First-principles data

rhombohedral In₂Ga₃As₃Bi₂ (space group #160) by PET-OMat-S (machine-learned potential) (remark: without LO-TO splitting) → highest zone-center phonon frequency 236 cm-1
cubic HgCsCl₃, -1.5% uniaxial strain along [110] by PBEsol+D3 → calculated band gap 0.00 eV
tetragonal WLa₂O₆ (space group #121), +2% biaxial strain in the (001) plane, other dimensions held by PBEsol → energy relative to the unstrained cell 8.197 meV/atom, mean in-plane stress, positive in tension 4.109 GPa
rhombohedral ordered Cd₀.₅Zn₀.₅Te (space group #160) by r²SCAN → density 5.647 g/cm³, mean distance to the nearest neighbour 2.699 Å, lattice constant a 4.471 Å, lattice constant c 22.07 Å, shortest distance from Cd to another atom 2.798 Å
hexagonal WNbS₄ (space group #187), +1% biaxial strain in the (0001) plane, other dimensions held by LAK → calculated band gap 0.00 eV
molybdenum by PBEsol → bulk modulus 281 GPa; vs expt.: bulk modulus = 260.7 GPa (ultrasonic interferometry)
tetragonal ordered PbTe₀.₅S₀.₅ (space group #123) by HSE06 → calculated band gap 0.60 eV
orthorhombic TiSi₂O₆ (space group #21), +1.5% biaxial strain in the (001) plane by MACE-MPA-0 (machine-learned potential) → energy relative to the unstrained cell 2.292 meV/atom, mean in-plane stress, positive in tension 1.543 GPa
InAl2AsBi2 (space group Cm) by PBEsol → volume 30.3 Å³/atom
In2BNAs2 (space group P3m1), at 4.5 GPa by PBE → lattice constant a 3.785 Å, lattice constant c 9.571 Å, density 5.654 g/cm³, mean distance to the nearest neighbour 2.209 Å, mean distance from the B site to its 4 nearest neighbours 2.157 Å
orthorhombic Ir₂MoZrSi₂ (space group #26), at 8 GPa by PBEsol → volume 14.4 Å³/atom
trigonal ordered Sc₀.₅Ga₀.₅N (space group #164) by PET-OMAD-S (machine-learned potential) → volume 10.3 Å³/atom